With r2SCAN+rVV10 with HSE06 band edges, we obtain for tetragonal AgAlS₂(103) on tetragonal CuGaSe₂(103) a valence offset (film less substrate) of -1.28 eV and a conduction offset (film less substrate) of 0.550 eV.

With r2SCAN+rVV10, we obtain for a bilayer with PtS₂ on top of MoₓW₁₋ₓSe₂ (x = 0.25) a binding energy of 16.2 meV/Å², a spacing of 3.47 Å and an interface dipole of 0.107 eV.

With r2SCAN+rVV10, we obtain for Im-3m W(111) on R-3m Th3N4(0001) a shortest distance across of 1.96 Å and an interface dipole of 1.21 eV.

With r2SCAN+rVV10, we obtain for the tetragonal Mn₃Ga(100)/fcc Ni(100) interface, fit 2 a work of separation of 4.08 J/m², a shortest distance across of 2.28 Å and a contact potential of -0.441 eV.

Calculations on the bcc Mo(100)/cubic CaO(100) interface with r2SCAN+rVV10 yield a shortest distance across of 2.34 Å and an interface dipole of 3.00 eV.

With r2SCAN+rVV10 with HSE06 band edges, we obtain for P21/c LaVO4(011) on I-42d CuGaSe2(101) a valence offset (film less substrate) of -3.22 eV and a conduction offset (film less substrate) of 0.530 eV.

With HSE06, we obtain for CaO (calcium oxide) a calculated band gap of 5.31 eV. In the lab, it shows a band gap of 7.0 eV.

With r²SCAN, we obtain for a-Al₂O₃ with a Mg₃Hf overlayer (remark: a learned potential made the glass) a work function of the parted electrode of 3.40 eV.